Simulation summary

Q: What does DFT-PBEsol give for the neutral point defect V_As (site 5 of 7) in Ga3B4As7 in Cm, No. 8 (42-atom cell)?
A: The average outward displacement of the defect's nearest neighbors is -0.372 Å and the maximum atomic displacement in the host lattice is 0.526 Å.

Q: What does DFT-PBEsol give for the (100) surface of SiO2 in Pna21, No. 33 (5.1 Å film)?
A: The theoretical E_g (direct) is 5.587 eV.
As measured, bulk SiO2 (P42/mnm) has an optical gap of 8.75 eV (single crystal, 290 K, optical absorption threshold).

Q: What does SCAN give for Ni2Al5 in P63/mmc?
A: The density of states N(E) averaged over approximately E_F ± 0.4 eV is 0.345 states/eV per atom.

Q: What does DFT-PBEsol give for the (11-20) surface of In5PAs4 in R3m (6.4 Å film)?
A: The VBM depth below vacuum is 4.96 eV.